LAK gives CrAs [Pnma] a Cr spin moment of 2.92 Bohr magnetons and an As spin moment of 0.00 Bohr magnetons. As measured, it has an ordered moment of 1.7 μB (MnP type, for Cr, double helical order). MS2 gives forsterite (Mg2O4Si) [Pnma] an enthalpy of formation of -2.90 eV/atom. Experiment gives it a formation enthalpy of -2174 kJ/mol (298 K). an optimally tuned hybrid with spin-orbit coupling predicts that cubic AsGa (r2SCAN-optimized structure) has a computed E_g^dir of 1.25 eV. In experiments on it, the band gap is 1.43 eV (bulk). r2SCAN gives tetragonal BaC2 [I4/mmm] a unit cell dimension a of 4.413 Å and a cell parameter along the c axis of 7.279 Å. Experiment gives BaC2 (I4/mmm) a = 4.4, c = 7.04 Å (CaC2 type). r2SCAN predicts that TeZn [F-43m] has a volume per atom of 28.6 Å3/atom. When it is measured, the volume is 28.22 Å³/atom (diffraction). rev-vdW-DF2 predicts that pyrite CoS2 has an enthalpy of formation of -0.48 eV/atom. In experiments on it, the formation enthalpy is -32.1 kcal/mol (cattierite, 298 K). SCAN gives olivine-type Al2BeO4 a compression modulus of 240 GPa. Experiment gives it a bulk modulus of 242 GPa (high-pressure X-ray diffraction). rev-vdW-DF2 predicts that CoSn-type PbRh has a unit cell dimension a of 5.717 Å and a cell parameter along the c axis of 4.488 Å. When it is measured, a = 5.678, c = 4.428 Å (CoSn type, X-ray diffraction). r2SCAN gives zincblende BrCu (lattice parameters and atomic positions from r2SCAN+rVV10) a high-frequency dielectric constant of 5.12. When it is measured, the electronic permittivity is 4.08 (zincblende). LDA predicts that Ir3La [R-3m] has a volume per atom of 17.8 Å3/atom. r2SCAN0 predicts that Br3In [C2/m] has a unit cell dimension a of 6.784 Å, a lattice parameter b of 11.738 Å, a cell parameter along the c axis of 6.935 Å and a beta of 107.82 degrees. In the lab, it shows a = 6.646, b = 11.641, c = 6.633 Å (diffraction, on the paper's own axes). PBE0 gives chalcopyrite AgAlSe2 [I-42d] a computed E_g^dir of 2.95 eV. In the lab, it shows a band gap of 2.55 eV (chalcopyrite). optB88-vdW predicts that CsGeSe4Sm [P2_12_12_1] has an enthalpy of formation of -1.21 eV/atom. PBEsol predicts that B2Fe2O5 [P-1] has a unit cell dimension a of 3.060 Å, a lattice parameter b of 6.474 Å, a cell parameter along the c axis of 8.816 Å, an angle between the b and c axes of 102.66 degrees, a beta of 88.27 degrees and a lattice angle γ of 94.43 degrees. Experiment gives it a = 3.239, b = 6.168, c = 9.387 Å (single crystal, single-crystal X-ray diffraction, on the paper's own axes). rVV10 gives tetragonal RhTi a net magnetization of 0.00 Bohr magnetons per atom. PBE0 predicts that Eu3Fe5O12 [Ia-3d] has a unit cell dimension a of 12.481 Å. In the lab, it shows a = 12.498 Å (garnet).